TiCrAs2 (#164) | optPBE-vdW | formation enthalpy -0.53 eV atom⁻¹
SnNi2Ag (#123) | LDA (VWN) | DOS near EF (about ±0.2 eV) 0.647 states/eV per atom | average vF 3.676 10⁵ m/s
WNb (#65), at 2.5 GPa | SevenNet-l3i5 (machine-learned potential) | volume 16.9 A^3/atom
Ti3TaC2 (#164) | r2SCAN meta-GGA | DOS near EF (about ±0.4 eV) 0.750 states/eV per atom | largest normal-mode wavenumber at the simulation cell's Brillouin-zone center 706.0 cm-1 | mixing enthalpy with respect to P-3m1 Ti2C and P-3m1 Ta2C 8.890 meV/atom
Ta2VMnCo2 (C2/m) | DFT (PBEsol) (remark: without LO-TO splitting) | highest optical phonon frequency at Γ 348 cm-1
Ba2InO3F (P4/nmm), -1% biaxial strain in the (001) plane | evGW@r²SCAN | calculated direct gap Eg,dir 5.220 eV
MgTiO3 (Pm-3m) | LDA+U | volume 10.8 A^3/atom [expt.: MgTiO3 (R-3): volume = 10.25 Å³/atom (diffraction)]
Pd2LaBaP2 (#164) | DFT (PBEsol) | ρ0λ within the basal plane 17.91 10⁻¹⁶ Ω m² | ρλ figure of merit for c-axis transport 635.8 10⁻¹⁶ Ω m² | Hill-averaged Poisson ratio 0.311 | longitudinal acoustic velocity (polycrystalline average) 4.558 km s⁻¹ | S-wave velocity of the polycrystalline material 2.389 km s⁻¹ | Debye temperature derived from elastic moduli 284.1 K
AgCuZnSnSe4 (I-4) | PET-OMat-S (machine-learned potential) | formation enthalpy -0.37 eV atom⁻¹
Cd2Au5Ag (#139) | r2SCAN meta-GGA (remark: without LO-TO splitting) | highest optical phonon frequency at Γ 150 cm-1
Al5CoW (#123) | optB88-vdW | DOS near EF (about ±0.2 eV) 0.625 states/eV per atom
Lu2SnSe (R-3m) | PET-OMat-S (machine-learned potential) | c44 49.82 GPa | Hill-averaged Poisson ratio 0.340 | longitudinal acoustic velocity (polycrystalline average) 3.252 km s⁻¹ | S-wave velocity of the polycrystalline material 1.603 km s⁻¹ | Debye temperature derived from elastic moduli 181.4 K
AlCuPt2 (#65) | SCAN | formation enthalpy -0.83 eV atom⁻¹
ZnMg4S3Se2 (#160), biaxially strained by +1% in the (0001) plane | DFT (PBEsol) | energy difference ΔE with respect to the unstrained lattice 1.467 meV/atom | mean in-plane stress (negative in compression) 1.004 GPa
Hf3NbCN3 (P3m1), on the lattice of Hf3ZrCN3 | HSE06 hybrid DFT | calculated band gap 0.00 eV
Y3N2 (C2/m) | r²SCAN+rVV10 | calculated band gap 0.00 eV
Zn4Mg3Se7 (#146) | HSE06 hybrid DFT (remark: without LO-TO splitting) | highest optical phonon frequency at Γ 296 cm-1
ZnAgCa2 (#123) | DFT (PBEsol) | DOS near EF (about ±0.2 eV) 0.777 states/eV per atom | isotropic shear modulus μ (Hill approximation) 20.05 GPa | Hill-averaged Young's modulus 51.51 GPa | c11 68.58 GPa | c12 19.95 GPa | c13 31.34 GPa
PdPtSr4 (#12) | HISS | calculated band gap 0.00 eV
Sc4HfZrCo6 (I4/mmm) | HSEsol | calculated band gap 0.00 eV
Au3YB2 (#191) | DFT-LDA (remark: doubtful: it includes the strain energy of another functional's geometry) | formation enthalpy 0.10 eV atom⁻¹
PbHgCa2 (#225) | r2SCAN meta-GGA | volumetric mass density 7.130 g/cc | average distance from each atom to its closest neighbor 3.329 Å | unit-cell edge length a 7.689 Å | average distance from the Pb site to its 8 nearest neighbors 3.329 Å
NaInTiF6 (P312) | HSE06 hybrid DFT | c13 13.55 GPa | c33 23.38 GPa | c44 6.56 GPa | Hill-averaged Poisson ratio 0.348 | longitudinal acoustic velocity (polycrystalline average) 3.189 km s⁻¹ | S-wave velocity of the polycrystalline material 1.539 km s⁻¹
ordered CdSe0.125Te0.875 (#115) | GW (G₀W₀@r²SCAN) | calculated band gap 1.32 eV
ZnAgAsSe4 (#82) | r2SCAN meta-GGA | volumetric mass density 5.393 g/cc | average distance from each atom to its closest neighbor 2.418 Å | unit-cell edge length a 5.737 Å | lattice constant c 10.55 Å | mean first-shell distance at the Se site 2.360 Å
SnSiGe2 (Pmm2) | HSE06 hybrid DFT (remark: doubtful: the gap is so narrow that the bands may be crossed or inverted) | calculated band gap 0.13 eV
Rh3IrTi4Sb4 (#215) | GW (G₀W₀@r²SCAN) | calculated band gap 1.24 eV
SrAl2Te4 (P4/nbm) | AM05 | volume 32.6 A^3/atom
AlLuB2O6 (#148) | TM | calculated direct gap Eg,dir 5.845 eV
Cs2RbAsF6 (Fm-3m), +0.8% uniaxial strain along [110] | DFT-LDA | calculated band gap 4.26 eV
SnPb2Zn2S5 (#160) | DFT (PBEsol) | volume 21.2 A^3/atom
MnReIr10 (C2/m) | PBEsol+DMFT | maximum PM-phase persistent d-shell moment 2.566 μB | highest instantaneous on-site magnetic moment of the d electrons 3.060 μB